## GeSnO4 (P21/m)
PBEsol results
mean electron effective mass: 0.23 m_e

## TaO2F (P4/mmm)
r2SCAN results
theoretical band gap: 1.98 eV
experiment: TaO2F (perovskite-type with empty A site, Pm-3m): band gap 4.1 eV (powder, diffuse reflectance)

## WSeTe, sheet, two layers, turned 180°, Se over a hollow
HSE06 results
remark: doubtful
ionization energy: 4.35 eV

## VTe2, freestanding sheet
LDA results
net magnetic moment: 0.26 μB/atom

## WSe2, freestanding sheet
r2SCAN+rVV10 results
ionization energy: 5.31 eV

## Cd2Cs2Br3Cl3 (R-3m), superlattice with 1/1 periodicity
PBEsol+D3(BJ) results
remark: doubtful: it includes the strain energy of another functional's geometry
formation energy: -1.56 eV/atom

## VTaHf2Li4 (Pmm2), superlattice with 2/2 periodicity
PET-OMAD-S (machine-learned potential) results
formation energy: 0.42 eV/atom

## wurtzite GaAs (P63mc)
PBEsol results
elastic constant C44: 33.21 GPa

## Zr2SO (P-6m2)
MACE-MPA-0+D3(BJ) (machine-learned potential) results
bulk modulus: 134 GPa

## NiNbMo2 (Fm-3m)
r2SCAN results
density of states within about 0.4 eV of the Fermi level: 1.290 states/eV per atom

## ZnSnTe2, freestanding sheet, bilayer, 0° twist, Te at the hollow site
HSEsol results
theoretical smallest direct gap: 1.113 eV

## Bi2Te2S, freestanding sheet, bilayer, parallel stacking, Te over S
PBE+D3(BJ) results
binding energy of the two layers: 0.415 J/m²

## MoVSSeTe2 (P3m1), superlattice with 2/2 periodicity
PBE+D3(BJ) results
net magnetic moment: 0.13 μB/atom

## Si6GeCSn4 (Pmn21), superlattice with 2/2 periodicity
PET-OMAD-S (machine-learned potential) results
bulk modulus: 69 GPa

## ZrS2, freestanding sheet, bilayer, parallel stacking, S above subsurface S
PBE+D3(BJ) results
electron affinity: 5.37 eV

## HgGeSe2, freestanding sheet, bilayer, one layer rotated by 180°, Se directly above Se
PBEsol results
remark: doubtful: the gap is so narrow that the bands may be crossed or inverted
theoretical band gap: 0.04 eV